Simulation summary

As measured, SiC (P63mc) has a volume of 10.34 Å³/atom (diffraction). 2H-silicon carbide (P6_3mc) was studied in revPBE, where its V/N equals 11 Å3/atom.
As measured, unstrained Si3N4 (P63/m) has a volume of 10.42 Å³/atom (diffraction). Within PBEsol, willemite-II Si3N4 (I-43d) (-1.5% biaxial strain in the (001) plane) is found to have a V/N of 9 Å3/atom.